First-principles data

When beta-TeO3 is calculated with HSE06, the theoretical energy band gap is 2.87 eV. When it is measured, the band gap is 3.1 eV (reanalysis of a published diffuse reflectance spectrum).
We ran r2SCAN0+SOC on In7PAs4Sb2 (R3m) (remark: doubtful: the k-mesh, or the interpolation on it, may be too coarse) and found that its theoretical energy band gap is 0.40 eV.
We ran SCAN+rVV10 on cubic TiTaCr4 intermetallic (No. 216) (+2% isotropic strain within the (110) plane) and found that its theoretical energy band gap is 0.00 eV.
When monoclinic Sr2Ca2Mg2P2BiSb (No. 8) is calculated with PBEsol, the theoretical energy band gap is 0.67 eV.
We ran r2SCAN on triclinic ordered Si0.5Ge0.5O2 (No. 1) (pressure: 6 GPa) and found that its theoretical energy band gap is 5.31 eV.
When monoclinic ordered Cs0.5Rb0.5NaCdO2 (No. 8) is calculated with HSE06, the theoretical energy band gap is 2.39 eV.
When monoclinic SnAu2MgSe3Te (No. 8) is calculated with sX-LDA, the theoretical energy band gap is 0.23 eV.
We ran r2SCAN on tetragonal La2NBi (No. 129) and found that its theoretical energy band gap is 0.00 eV.
We ran GW (G0W0 from PBE) on monoclinic ZnCN2 (No. 12) and found that its theoretical energy band gap is 3.68 eV. Experimentally, ZnCN2 (I-42d) has a band gap of 4.32 eV (indirect gap).
When monoclinic WNa2O2F4 (No. 12) is calculated with r2SCAN0+SOC, the theoretical energy band gap is 5.41 eV.
We ran HSEsol on orthorhombic ScZr4Cd intermetallic (No. 65) (remark: doubtful: it relaxed to a cell whose proportions differ from the given one's by over 8%) and found that its theoretical energy band gap is 0.00 eV.
When monoclinic NbP2 (niobium phosphide) (No. 12) (+1% isotropic strain within the (001) plane) is calculated with r2SCAN+D3(BJ), the theoretical energy band gap is 0.00 eV.
When rhombohedral GeSbTe3 (No. 160) is calculated with HSE03+SOC, the theoretical energy band gap is 0.00 eV.
We ran PBEsol on tetragonal Ca3CuAg2 intermetallic (No. 123) and found that its theoretical energy band gap is 0.00 eV.
We ran ωB97X on Pb4SSe2Te (P4/mmm) (-0.5% biaxial strain in the (001) plane) and found that its theoretical energy band gap is 4.17 eV.
We ran HSE06 on TiNbRu3Al (Amm2) and found that its theoretical energy band gap is 0.00 eV.
We ran optPBE-vdW on trigonal ordered W0.5Mo0.5S1.5Te0.5 (No. 156) and found that its theoretical energy band gap is 0.18 eV.
We ran mBJ on rhombohedral ZnCrF6 (zinc chromium fluoride) (No. 148) and found that its theoretical energy band gap is 3.05 eV.
When NaLiAgSb (F-43m) is calculated with B1WC, the theoretical energy band gap is 0.78 eV.
When hexagonal CrS (chromium sulfide) (No. 194) (lattice fixed to that of CrSe) is calculated with LDA (VWN), the theoretical energy band gap is 0.00 eV.
We ran HSEsol+SOC on tetragonal ordered KCaAs0.5P0.5 (No. 115) and found that its theoretical energy band gap is 1.94 eV.
We ran TASK on cubic CaSi2 (calcium silicide) (No. 212) (lattice fixed to that of BaSi2) (remark: doubtful: the gap is so narrow that the bands may be crossed or inverted) and found that its theoretical energy band gap is 0.10 eV. As measured, unstrained CaSi2 (Cc type, tetragonal) has a band gap of 0 eV (a metal, no gap).
We ran PBEsol on monoclinic PbC2Si5 (No. 8) and found that its theoretical energy band gap is 0.00 eV.
We ran HSE06 on monoclinic ordered AuAlSe1.5Te0.5 (No. 5) (pressure: 4 GPa) and found that its theoretical energy band gap is 1.89 eV.
When CdZn2S3 (I-4m2) is calculated with HSE06, the theoretical energy band gap is 2.78 eV.
We ran HSE06 on cubic ScNbV4 intermetallic (No. 216) and found that its theoretical energy band gap is 0.00 eV.
We ran GW (G0W0 from r2SCAN) on orthorhombic ordered KNa0.5Li0.5Te0.25Se0.75 (No. 42) and found that its theoretical energy band gap is 4.07 eV.
When zincblende CdS (No. 216) (applied [110]–[001] shear of +3%) is calculated with r2SCANh, the theoretical energy band gap is 2.05 eV. In experiments on unstrained CdS (sphalerite, F-43m), the band gap is 2.42 eV (298 K).
When cubic TiMo2Ir intermetallic (No. 216) is calculated with HSE06, the theoretical energy band gap is 0.00 eV.
We ran HSE06 on rhombohedral Ag2GeCdCl6 (No. 146) and found that its theoretical energy band gap is 3.62 eV.
When monoclinic HfBaAs2O8 (No. 12) is calculated with TASK, the theoretical energy band gap is 5.74 eV.
When NaRuF6 (R-3) is calculated with r2SCAN, the theoretical energy band gap is 2.07 eV.